At the r2SCAN+rVV10 level, the sodium copper telluride NaCuTe (I4mm) shows a cell volume per atom of 22.1 Å^3/atom. Experiment gives NaCuTe (P4/nmm) a volume of 22.73 Å³/atom (diffraction).
At the DFT-r2SCAN level, KCaP3O9 (P-6c2) shows a ΔEf of -2.63 eV per atom.